According to PBE0, wurtzite InSb in P6_3mc has an average volume per atom of 34.8 Å³ per atom. In experiments on InSb (F-43m), the volume is 33.98 Å³/atom (diffraction). According to LDA, GeSi7 in P-4m2 (+4.5% biaxial strain in the (001) plane) has an average volume per atom of 21.0 Å³ per atom.